G0W0 with the Wannier-Mott model (from r2SCAN) gives SrGa4Se7 in Pmn21 (remark: with the binding by the Wannier-Mott model) a calculated optical gap E_opt from G_0W_0 plus the Bethe-Salpeter equation of 3.19 eV and a lowest direct excitonic transition energy from G₀W₀ and the Bethe–Salpeter equation of 3.20 eV.
G0W0 with the Bethe-Salpeter equation (from r2SCAN) gives monoclinic CsLi2O3H3 in #11 a calculated optical gap E_opt from G_0W_0 plus the Bethe-Salpeter equation of 6.49 eV, a lowest direct excitonic transition energy from G₀W₀ and the Bethe–Salpeter equation of 6.49 eV and a calculated exciton binding energy included in the optical gap of 1.19 eV.
G0W0 with the Bethe-Salpeter equation (from r2SCAN) predicts that Al2Ca3Ge3O12 garnet has a calculated optical gap E_opt from G_0W_0 plus the Bethe-Salpeter equation of 6.31 eV, a lowest direct excitonic transition energy from G₀W₀ and the Bethe–Salpeter equation of 6.31 eV and a calculated exciton binding energy included in the optical gap of 0.51 eV. Measurements on it find an optical gap of 6.0 eV (garnet, approximate, absorption edge near 210 nm, diffuse reflectance).
G0W0 with the Bethe-Salpeter equation (from r2SCAN) gives orthorhombic YF3 a calculated optical gap E_opt from G_0W_0 plus the Bethe-Salpeter equation of 10.50 eV, a lowest direct excitonic transition energy from G₀W₀ and the Bethe–Salpeter equation of 10.50 eV and a calculated exciton binding energy included in the optical gap of 1.76 eV.
G0W0 with the Wannier-Mott model (from r2SCAN) gives alpha-SnS in #62 (remark: estimated for the indirect exciton, with the direct one at 1.61 eV, and with the binding by the Wannier-Mott model) a calculated optical gap E_opt from G_0W_0 plus the Bethe-Salpeter equation of 1.36 eV. Experimentally, it has a band gap of 1.1 eV (herzenbergite, indirect).
G0W0 with the Wannier-Mott model (from r2SCAN) gives Hg2Cd2ZnSe5 in I-4m2 (remark: with the binding by the Wannier-Mott model) a calculated optical gap E_opt from G_0W_0 plus the Bethe-Salpeter equation of 0.71 eV and a lowest direct excitonic transition energy from G₀W₀ and the Bethe–Salpeter equation of 0.71 eV.
G0W0 with the Bethe-Salpeter equation (from r2SCAN) gives orthorhombic RbGeBr3 in #33 a calculated optical gap E_opt from G_0W_0 plus the Bethe-Salpeter equation of 3.17 eV, a lowest direct excitonic transition energy from G₀W₀ and the Bethe–Salpeter equation of 3.17 eV and a calculated exciton binding energy included in the optical gap of 0.31 eV. Experiment gives RbGeBr3 (perovskite) a band gap of 2.74 eV.
G0W0 with the Bethe-Salpeter equation (from r2SCAN) gives Li2B2Se5 in Cmcm a calculated optical gap E_opt from G_0W_0 plus the Bethe-Salpeter equation of 2.64 eV, a lowest direct excitonic transition energy from G₀W₀ and the Bethe–Salpeter equation of 2.64 eV and a calculated exciton binding energy included in the optical gap of 0.84 eV.
G0W0 with the Bethe-Salpeter equation (from r2SCAN) predicts that triclinic C11H15BF2 in #2 (remark: estimated for the indirect exciton, with the direct one at 4.44 eV) has a calculated optical gap E_opt from G_0W_0 plus the Bethe-Salpeter equation of 4.31 eV.
G0W0 with the Bethe-Salpeter equation (from r2SCAN) gives Ba3Hf2O7 in I4/mmm a calculated optical gap E_opt from G_0W_0 plus the Bethe-Salpeter equation of 5.19 eV, a lowest direct excitonic transition energy from G₀W₀ and the Bethe–Salpeter equation of 5.29 eV and a calculated exciton binding energy included in the optical gap of 0.52 eV.
G0W0 with the Bethe-Salpeter equation (from r2SCAN) predicts that Y3Ga5O12 in Ia-3d has a calculated optical gap E_opt from G_0W_0 plus the Bethe-Salpeter equation of 5.74 eV, a lowest direct excitonic transition energy from G₀W₀ and the Bethe–Salpeter equation of 5.74 eV and a calculated exciton binding energy included in the optical gap of 0.30 eV. Measurements on Y3Ga5O12 (Ia-3d) find an optical gap of 5.5 eV (295 K, absorption onset).
G0W0 with the Bethe-Salpeter equation (from r2SCAN) gives monoclinic Al4GeO8 in #12 a calculated optical gap E_opt from G_0W_0 plus the Bethe-Salpeter equation of 6.47 eV, a lowest direct excitonic transition energy from G₀W₀ and the Bethe–Salpeter equation of 6.53 eV and a calculated exciton binding energy included in the optical gap of 0.81 eV.
G0W0 with the Bethe-Salpeter equation (from r2SCAN) predicts that hexagonal tin tungsten oxide Sn5W8O22 in #176 has a calculated optical gap E_opt from G_0W_0 plus the Bethe-Salpeter equation of 2.25 eV, a lowest direct excitonic transition energy from G₀W₀ and the Bethe–Salpeter equation of 2.31 eV and a calculated exciton binding energy included in the optical gap of 0.32 eV.
G0W0 with the Bethe-Salpeter equation (from r2SCAN) gives triclinic Ca3K2Si3O10 in #2 (remark: estimated for the indirect exciton, with the direct one at 6.61 eV) a calculated optical gap E_opt from G_0W_0 plus the Bethe-Salpeter equation of 6.45 eV.
G0W0 with the Wannier-Mott model (from r2SCAN) gives tetragonal yttrium silver telluride YAgTe2 in #113 (remark: with the binding by the Wannier-Mott model) a calculated optical gap E_opt from G_0W_0 plus the Bethe-Salpeter equation of 1.67 eV and a lowest direct excitonic transition energy from G₀W₀ and the Bethe–Salpeter equation of 1.70 eV.
G0W0 with the Wannier-Mott model (from r2SCAN) predicts that monoclinic thallium tin sulfide Tl2Sn2S5 in #15 (remark: with the binding by the Wannier-Mott model) has a calculated optical gap E_opt from G_0W_0 plus the Bethe-Salpeter equation of 2.36 eV and a lowest direct excitonic transition energy from G₀W₀ and the Bethe–Salpeter equation of 2.41 eV. In the lab, it shows a band gap of 1.17 eV.